{"formula": "YScGa2N4", "sg": "P4mm", "case": "on the lattice of YScIn2N4", "xc": "LDA", "calculated band gap [eV]": 0.21}
{"formula": "yttrium platinum antimonide", "sg": "F-43m", "expt.": "band gap 0.16 eV (high-temperature resistivity)", "xc": "PBEsol", "calculated minimum vertical band gap [eV]": 0.357}
{"formula": "PtS", "sg": "P42/mmc", "case": "-2.25% uniaxial strain along [001]", "xc": "LDA", "electron effective mass [m_0]": 1.10}
{"formula": "In2PAs", "sg": "R-3m", "xc": "PBEsol", "ρ × λ (directional average) [10⁻¹⁶ Ω m²]": 9.747, "basal-plane ρλ [10⁻¹⁶ Ω m²]": 9.874, "ρλ along the c-axis [10⁻¹⁶ Ω m²]": 9.501, "Poisson's ratio (Hill)": 0.317, "polycrystalline longitudinal sound velocity [km s⁻¹]": 4.309, "shear sound speed (polycrystalline) [km s⁻¹]": 2.229}